Calculated properties

Au-In-Ag compound AuInAg in R-3m, no. 166 | DFT (r2SCAN) (remark: without LO-TO splitting) | top optical phonon 147 cm-1
Cs2WO4 in I-42m | hybrid DFT (HSE06) (remark: without LO-TO splitting) | top optical phonon 955 cm-1
CaAl2Te4 in I422 | DFT (r2SCAN) (remark: without LO-TO splitting) | top optical phonon 353 cm-1
Cu-Pt-Al compound CuPt$_3$Al$_8$ in Pm-3m, no. 221 | DFT-PBEsol (remark: doubtful; without LO-TO splitting) | top optical phonon 331 cm-1
Ag2In3Al3 in R32 | DFT-PBEsol (remark: without LO-TO splitting) | top optical phonon 311 cm-1
CdGePAs in I2$_1$2$_1$2$_1$, no. 24 | PET-OMat-S+D3(BJ) (machine-learned potential) (remark: without LO-TO splitting) | top optical phonon 355 cm-1
Ba2Zn2SiGe in P-6m2, on the lattice of Ba2Zn2SiSn | DFT-PBEsol (remark: without LO-TO splitting) | top optical phonon 218 cm-1
La$_3$As$_2$Se in Immm, no. 71, on the lattice of La3As2S | DFT (r2SCAN) (remark: without LO-TO splitting) | top optical phonon 177 cm-1
AgAlSe2 in P3m1 | CHGNet 0.3.0 (machine-learned potential) (remark: without LO-TO splitting) | top optical phonon 276 cm-1
barium indium oxide (Ba$_3$In$_4$O$_9$) in R-3, no. 148 | MACE-MPA-0 (machine-learned potential) (remark: without LO-TO splitting) | top optical phonon 617 cm-1
Ca$_2$SeH$_2$ in P-3m1, no. 164 | DFT (LDA) (remark: without LO-TO splitting) | top optical phonon 966 cm-1
lanthanum oxybromide in P4/nmm, no. 129, at 1.5 GPa | DFT-PBEsol (remark: without LO-TO splitting) | top optical phonon 447 cm-1
CsLi$_2$SeCl in I4mm, no. 107 | DFT-PBEsol (remark: without LO-TO splitting) | top optical phonon 408 cm-1
cesium palladium bromide (CsPdBr$_3$) in C2/m, no. 12, +3% biaxial strain in the (100) plane | DFT (r2SCAN) (remark: without LO-TO splitting) | top optical phonon 257 cm-1
delafossite CuGaO2 in R-3m | DFT-PBEsol (remark: without LO-TO splitting) | top optical phonon 705 cm-1; vs lab value: highest zone-centre phonon = 729 cm⁻¹ (rhombohedral delafossite, Raman spectroscopy)
ordered BaSn$_{0.5}$Ge$_{0.5}$ in Amm2, no. 38 | DFT-PBEsol (remark: without LO-TO splitting) | top optical phonon 165 cm-1